CuTi2S4 (R-3m): calculated and measured properties

### Volume
| source | value | notes |
|---|---|---|
| r²SCAN | 17.64 Å³/atom | calculated |
| experiment | 17.72 Å³/atom | 293 K, diffraction |